Calculated properties

Calculations on Nb1 S1 (space group Cmcm) with HSE12 yield a calculated bandgap energy of 0.0 eV.
In the lab, unstrained AlN (phase not stated) shows a band gap of 6.2 eV (extrapolated to 0 K, Varshni fit). With PBEsol+D3, we obtain for rock salt AlN (ε$_{biax}$ = -2% in the (110) plane) a calculated bandgap energy of 4.2 eV.
With LDA, we obtain for Ba1 Ge2 Pd1 Si1 (space group I4mm) (ε$_{biax}$ = +1% in the (100) plane) a calculated bandgap energy of 0.0 eV.
Calculations on HfTaIn4 (space group P4/mmm) with r2SCAN+SOC yield a calculated bandgap energy of 0.0 eV.
Calculations on K1 P1 S1 Se1 (space group Cc) with HSE06 yield a calculated bandgap energy of 2.5 eV.
Calculations on Hg1 S4 Zn3 (space group Amm2) with HISS+SOC yield a calculated bandgap energy of 2.7 eV.
With r2SCAN, we obtain for O9 Sn2 Sr3 Ti1 (space group P$\bar{3}$m1) a calculated bandgap energy of 3.5 eV.
With HSE06, we obtain for Pd4 Sn1 (space group P2/m) a calculated bandgap energy of 0.0 eV.
With HSE06, we obtain for In5 Mg1 O8 (space group F$\bar{4}$3m) a calculated bandgap energy of 0.0 eV.
In experiments on CuInS2 (chalcopyrite, I-42d), the band gap is 1.53 eV (300 K). Calculations on CuInS2 (space group C2/m) with HSE06 yield a calculated bandgap energy of 2.1 eV.
With HSE06, we obtain for Mo1 Pd3 (space group Pmmn) a calculated bandgap energy of 0.0 eV.
Experimentally, unstrained Hf1 S2 (1T layered, P-3m1) has a band gap of 2.0 eV. With HSE06+D3, we obtain for Hf1 S2 (space group R$\bar{3}$m) (+1% axial strain in the [0001] direction) a calculated bandgap energy of 1.9 eV.